S$_{3}$SeSnTi (space group Imm2), As at the Se position (As$_\text{Se}$), 1/6 substitution by DFT (PBEsol) => density of states within about 0.4 eV of the Fermi energy 0.258 states/eV per atom
Pd-Cu-In compound Pd$_{2}$CuIn$_{4}$ (space group R$\bar{3}$m) by DFT (r2SCAN) => density of states within about 0.4 eV of the Fermi energy 0.414 states/eV per atom
monoclinic Ga$_{2}$O$_{3}$ by hybrid DFT (HSE06) => calculated largest gap near E$_{F}$ 4.171 eV, calculated HOMO-LUMO energy gap ΔE$_{HL}$ 4.171 eV [experiment: band gap 4.7 eV (beta (monoclinic), XPS O 1s energy loss)]
double perovskite Ca$_{2}$CrO$_{6}$Sb, (010) face, 11.0 Å thick film by hybrid DFT (HSE06) => CBM depth below vacuum 4.25 eV
C$_{2}$HfN$_{3}$Ti$_{4}$ (space group R3m), neutral vacancy on the C sublattice (V$_\text{C}$) (next to 6 Ti), 40-site supercell, all Δμ = 0 relative to the elemental phases by DFT (PBEsol) => ΔE$_{f}$ 0.96 eV
Ba-Zn-Cd-Ga compound BaZnCdGa$_{2}$ (space group C2) by r2SCAN+D4 => density of states within about 0.4 eV of the Fermi energy 0.422 states/eV per atom
C$_{2}$OZr$_{4}$ (space group C2/m) by DFT (LDA) (remark: doubtful: it includes the strain energy of another functional's geometry) => formation energy from the elements -1.45 eV atom⁻¹
CHf$_{2}$N (space group I4$_{1}$/amd) by hybrid DFT (HSE06) => density of states within about 0.4 eV of the Fermi energy 0.181 states/eV per atom
Ga$_{2}$GeTe (space group I$\bar{4}$2d) by WC (remark: doubtful: the gap is so narrow that the bands may be crossed or inverted) => calculated E$_{g}$ 0.13 eV
Pd-Au-Zn compound Pd$_{5}$Au$_{2}$Zn$_{2}$ (space group C2/m), neutral vacancy on the Zn sublattice (V$_\text{Zn}$), 36-site supercell, all Δμ = 0 relative to the elemental phases by PET-OMat-S (machine-learned potential) => ΔE$_{f}$ 1.97 eV
Ti-Ta-Ru compound Ti$_{3}$TaRu$_{2}$ (space group P4/mmm) by DFT (PBEsol) => density of states within about 0.4 eV of the Fermi energy 0.652 states/eV per atom
Au-Zn-Al compound Au$_{5}$Zn$_{2}$Al$_{2}$ (space group C2/m), (001) face, 10.4 Å thick film by DFT (PBEsol) => vacuum work function 4.58 eV